Simulation summary

DFT-HSE06 gives monoclinic Ag<sub>6</sub>Au<sub>2</sub>CuSn<sub>3</sub> in C2/m an E<sub>form</sub> of -0.01 eV per atom.

HISS predicts that triclinic OsP<sub>4</sub>Si<sub>4</sub> in P1 (+3% axial strain in the [010] direction) has a computed lowest direct bandgap of 2.897 eV.

TASK predicts that rhombohedral CoF<sub>6</sub>Pt in R-3 has a maximum local spin moment of 2.826 μB.

DFT-PBEsol gives hexagonal AlAsCaO in P6<sub>3</sub>mc a K<sub>0</sub> of 72 GPa.

DFT-PBEsol predicts that trigonal CGe<sub>3</sub>Si<sub>8</sub> in P3m1 has a K<sub>0</sub> of 92 GPa.

HISS predicts that D022 vanadium trialuminide (-0.5% equibiaxial strain in (110)) (remark: without LO-TO splitting) has a highest Γ-point phonon frequency of 420 cm^-1.

PET-OMat-S (machine-learned potential) predicts that hexagonal C<sub>2</sub>PSbSc<sub>4</sub> in P-6m2 has a lowest zone-centre optic mode frequency (negative when imaginary) of 59.61 cm^-1.

DFT-HSE06 gives rhombohedral Co<sub>2</sub>NiSn<sub>2</sub> in R3m an E<sub>form</sub> of 0.42 eV per atom.

DFT-PBEsol gives BeSiN2 in I-42d a static dielectric constant κ of 8.8.

HSE06@PBE predicts that tetragonal B<sub>2</sub>GaN<sub>2</sub>P in I-4m2 (biaxially strained by +2.4% in the (001) plane, cell otherwise fixed) has a computed E<sub>gap</sub> of 1.90 eV.

WC gives orthorhombic BaIn<sub>2</sub>N<sub>2</sub>Sr in Imma an E<sub>form</sub> of -0.66 eV per atom.

rVV10 predicts that rhombohedral AlGaSSe<sub>2</sub> in R3m (remark: without LO-TO splitting) has a highest Γ-point phonon frequency of 379 cm^-1.

DFT-HSE06 gives Ti3Pt in P63/mmc a V/N of 16.1 Å³/atom. Experiment gives Ti3Pt (Pm-3n) a volume of 15.91 Å³/atom (diffraction).

SG4 predicts that Ga2Al3P5 in R3m has a computed lowest direct bandgap of 1.978 eV.

TASK predicts that tetragonal SRO in I4/mcm (-1% equibiaxial strain in (110)) has a net spin moment of 0.41 μ_B/atom. In experiments on unstrained SrRuO3 (orthorhombic distorted perovskite (GdFeO3 type), Pnma), the saturation moment per atom is 0.28 μB (high-field magnetization).

DFT-PBEsol predicts that rhombohedral ErRbTe<sub>2</sub> in R-3m has an E<sub>form</sub> of -1.32 eV per atom.

DFT-PBEsol predicts that cubic COSc<sub>6</sub>Zn<sub>2</sub> in Fm-3m has a modulus of rigidity (Hill average) of 73.49 GPa, a Hill-averaged Young's modulus of 178.3 GPa, a max. Γ phonon freq. (computed cell) of 559.4 cm^-1, a ν<sub>VRH</sub> of 0.213, a speed of sound (longitudinal, polycrystalline) of 6.911 km/s and a speed of sound (shear waves, polycrystal) of 4.173 km/s.

WC gives Mo2SbP in Pmn21 an average DOS within approximately ±0.2 eV of the Fermi level of 0.573 states/eV per atom.

HISS+SOC gives monoclinic ClSeTl<sub>3</sub> in C2/m (same cell size and shape as Tl<sub>3</sub>SCl) a computed E<sub>gap</sub> of 0.36 eV.

DFT-HSE06 gives trigonal I<sub>6</sub>MgRbSb in P312 (at 2 gigapascals) a computed lowest direct bandgap of 2.954 eV.

GW (G0W0@PBEsol) gives monoclinic BaO<sub>9</sub>Si<sub>4</sub> in C2 (same cell size and shape as PbSi<sub>4</sub>O<sub>9</sub>) a computed lowest direct bandgap of 7.018 eV.

TASK gives rhombohedral BeCuP in R-3m a computed lowest direct bandgap of 2.091 eV.

DFT-r2SCAN predicts that cubic AlTa in P2<sub>1</sub>3 has an average DOS within approximately ±0.2 eV of the Fermi level of 0.750 states/eV per atom.

DFT-HSE06 predicts that tetragonal AuPtTi in P4/nmm has a computed E<sub>gap</sub> of 0.00 eV.

HSE03+SOC predicts that hexagonal FrLaO<sub>2</sub> in P6<sub>3</sub>/mmc has a computed E<sub>gap</sub> of 3.80 eV.

PET-OMat-S (machine-learned potential) gives Zr8Fe3Ge in P422 (remark: doubtful: it relaxed to a cell whose proportions differ from the given one's by over 8%) an E<sub>form</sub> of -0.25 eV per atom.

DFT-r2SCAN predicts that CsTlTiF6 in P312 (remark: without LO-TO splitting) has a highest Γ-point phonon frequency of 587 cm^-1.

r2SCAN+D3(BJ) gives hexagonal Br<sub>2</sub>HY in P6<sub>3</sub>/mmc an electron band mass of 1.06 mₑ.

DFT-HSE06 predicts that tetragonal Ga<sub>2</sub>ZnZr in P4/mmm (at 1.5 gigapascals) has a V/N of 16.5 Å³/atom.

optB86b-vdW predicts that WHfO4 in Imm2 has an average DOS within approximately ±0.2 eV of the Fermi level of 0.535 states/eV per atom.

WC predicts that tetragonal Fe<sub>5</sub>W<sub>3</sub> in P4/mmm has a net spin moment of 1.16 μ_B/atom.

TPSSh gives ilmenite-type LiNbO3 in R-3 a computed E<sub>gap</sub> of 5.08 eV. When LiNbO3 (R3c) is measured, the optical gap is 3.81 eV (optical absorption).